{"compound": "tetragonal BEuInS4", "space_group": "P-42c", "method": "r²SCAN+rVV10", "average volume per atom [Å³ per atom]": 21}
{"compound": "rhombohedral niobium nitride NbN", "space_group": "R-3m", "method": "DFT (PBE)", "average volume per atom [Å³ per atom]": 11, "observed": "NbN (Fm-3m): volume = 10.47 Å³/atom (diffraction)"}
{"compound": "CuBe2AlSe4", "space_group": "I-42m", "method": "HSE06 hybrid DFT", "average volume per atom [Å³ per atom]": 19}
{"compound": "Tl3SbBr6", "space_group": "P21/c", "method": "DFT (PBE)", "average volume per atom [Å³ per atom]": 38}
{"compound": "tetragonal potassium manganese sulfide KMnS2", "space_group": "I-42d", "method": "DFT (PBE)", "average volume per atom [Å³ per atom]": 24}
{"compound": "cubic potassium uranium osmium oxide KUOsO6", "space_group": "F-43m", "method": "r2SCAN meta-GGA", "average volume per atom [Å³ per atom]": 14}
{"compound": "cubic cesium silver lutetium bromide Cs2AgLuBr6", "space_group": "Fm-3m", "method": "HSE06 hybrid DFT", "average volume per atom [Å³ per atom]": 36}
{"compound": "CsAuBrCl2", "space_group": "P4/mmm", "method": "r²SCAN+rVV10", "average volume per atom [Å³ per atom]": 31}